Calculated properties

Calculations on Zn4MgS5 (R3m, no. 160) with HSE06 yield a calculated band gap of 3.52 eV.
With PBE, we obtain for SrPbTi2O6 (P4/mmm) a volume of 12.3 Å³ per atom.
With PBE, we obtain for Mg3N2O8 (P21/c) (-1% uniaxial strain along [001]) a mean electron mass of 0.51 electron masses.
Calculations on TiZrSiGe (Pmm2, no. 25) (+3% [100] uniaxial strain) with WC yield a density of states within about 0.2 eV of the Fermi level of 0.543 states/eV per atom and a mean Fermi velocity of 3.671 10⁵ m/s.
Calculations on Co3Ti3Ge2Si (P-6, no. 174) (biaxial ε∥ = -0.75%, (10-10) plane) with WC yield a density of states within about 0.2 eV of the Fermi level of 0.790 states/eV per atom.
Calculations on In3Ag (I4/mmm, no. 139) with MACE-MPA-0 (machine-learned potential) yield a volume of 24.3 Å³ per atom.
With PBEsol, we obtain for thortveitite-type In2Si2O7 (+1.2% [100] uniaxial strain) a lattice constant a of 6.713 Å, a lattice constant b of 8.632 Å, a lattice constant c of 4.712 Å, a density of 4.961 g/cm³, a mean distance to the nearest neighbour of 1.725 Å and a shortest distance from Si to its first shell of neighbours of 1.624 Å. In the lab, In2Si2O7 (C2/m) shows a = 6.626, b = 8.604, c = 4.707 Å (single crystal, 300 K, single-crystal X-ray diffraction, on the paper's own axes). In the lab, unstrained In2Si2O7 (C2/m) shows a density of 5112 kg/m³.
Calculations on Al2GaIn5N6Sb2 (Pm, no. 6) with r²SCAN yield a density of 6.202 g/cm³, a mean distance to the nearest neighbour of 2.115 Å, a lattice constant a of 5.709 Å, a lattice constant b of 3.278 Å, a lattice constant c of 14.67 Å and a β of the conventional cell of 90.02 °.
Calculations on Al4SnCdO8 (F-43m, no. 216) with HSE06@PBE yield a calculated smallest direct gap of 2.519 eV.
Calculations on WNbS3Te (Pm, no. 6) (biaxial ε∥ = +0.5%, (001) plane) with optB88-vdW (remark: doubtful) yield a density of states within about 0.4 eV of the Fermi level of 0.485 states/eV per atom.
With revTPSS, we obtain for Hg2Zn4SeSTe4 (C2, no. 5) a hole mass (harmonic mean over directions) of 0.118 m_e.
With r²SCAN, we obtain for TaVN2 (P-6m2) (+2% biaxial strain in the (0001) plane, other dimensions held) a density of states within about 0.2 eV of the Fermi level of 0.073 states/eV per atom, an energy relative to the unstrained cell of 19.26 meV/atom and a mean in-plane stress, positive in tension of 15.35 GPa.